Calculated properties

compound & space group & case & measured & method & remark & V/N [Å^3/atom] \\
\hline
TaNb2N3 & C2/m & at 5 GPa & - & revPBE & - & 10.8 \\
In4P2AsN & R3m & - & - & GFN1-xTB (tight binding) & - & 24.4 \\
Hf2Zr3N5 & R-3m & +0.5% uniaxial strain along [010] & - & DFT-r2SCAN & - & 11.9 \\
Cd$_2$HgZnTe$_4$ & P3m1 & P3m1 order with 30% unlike pairs & - & DFT-PBEsol & - & 32.7 \\
ZrTiO4 & Pmn21 & -1% biaxial strain in the (001) plane & - & rigid-ion Morse (force field) & - & 19.2 \\
Cs$_2$SnBr$_3$I$_3$ & R3m & - & - & DFT-r2SCAN & - & 42.1 \\
K$_3$NbO$_8$ & I-42m & +2% biaxial strain in the (110) plane & - & PET-OMAD-S (machine-learned potential) & - & 15.3 \\
TlNiAsO$_4$ & C2/c & - & - & PBE+U & - & 16.5 \\
BaZnCO3F2 & P63/m & -1.5% biaxial strain in the (10-10) plane & unstrained BaZnCO3F2 (P63/m): volume 12.56 Å³/atom (diffraction) & DFT-PBEsol & - & 12.2 \\
FeLa$_2$BiO$_6$ & R-3 & +0.8% uniaxial strain along [1-100] & - & DFT-PBEsol & - & 14.3 \\
LiNbS3 & R3c & -4.5% biaxial strain in the (0001) plane & - & PET-MAD-S 1.6 (machine-learned potential) & - & 18.2 \\
Sc$_2$FeBiO$_6$ & R3 & - & - & MACE-MPA-0 (machine-learned potential) & - & 12.8 \\
Nb$_3$CN$_2$ & C2/m & +1.2% uniaxial strain along [001] & - & DFT-r2SCAN & - & 11.0 \\
NaTaO$_3$ & Pnma & - & volume 11.74 Å³/atom (diffraction) & MACE-MPA-0 (machine-learned potential) & doubtful & 13.5 \\
CoFe & Pm-3m & - & volume 11.66 Å³/atom (diffraction) & DFT-PBEsol & - & 10.9 \\
HCrO$_2$ & Cmcm & - & HCrO2 (Pmn21): volume 7.82 Å³/atom (diffraction) & MACE-MPA-0 (machine-learned potential) & - & 8.7 \\
black As & - & at 2 GPa & As (Cmce) at ambient pressure: volume 22.13 Å³/atom (diffraction) & PBE+D3(BJ) & - & 20.7 \\
La$_2$TiGaO$_6$ & P4/mmm & at 10 GPa & - & DFT-PBEsol & - & 11.2 \\
Zn$_2$InAl$_3$O$_8$ & R-3m & at 12 GPa & - & PET-MAD-S 1.6 (machine-learned potential) & - & 9.6 \\
YZrTe$_2$ & R-3m & at 6 GPa & - & DFT-PBE & - & 25.4 \\
Hg5S2Se2Te & C222 & - & - & PET-OMat-S (machine-learned potential) & - & 30.4 \\
TaWO$_4$ & Cmmm & - & - & DFT (LDA) & - & 11.1 \\
LiFeHf$_2$O$_6$ & R3 & - & - & DFT-PBE & - & 11.7 \\
TaVO5 & I4mm & - & TaVO5 (Pnma): volume 16.19 Å³/atom (diffraction) & DFT-PBE & - & 17.4 \\
CuSnO$_2$ & P4mm & +3% biaxial strain in the (001) plane & - & rev-vdW-DF2 & - & 15.4 \\
LiInO$_2$ & P-6m2 & - & - & SCAN & - & 12.2 \\
Cd$_6$SeS$_2$Te$_3$ & P31m & - & - & PBE+D3(BJ) & - & 30.6 \\
Cu2Sb & P4/nmm & -1% uniaxial strain along [110] & unstrained Cu2Sb (P4/nmm): volume 16.28 Å³/atom (diffraction) & AM05 & - & 15.7 \\
Mg3GeO4 & Cm & at 6 GPa & - & rev-vdW-DF2 & - & 10.3 \\
Al$_2$PAs & P3m1 & - & - & PET-MAD-S 1.6 (machine-learned potential) & - & 21.7 \\
Li$_5$As & R32 & - & - & PET-MAD-S 1.6 (machine-learned potential) & - & 16.5 \\
Au3Ag2In2Sb3 & Pm & - & - & DFT-PBEsol & - & 22.4 \\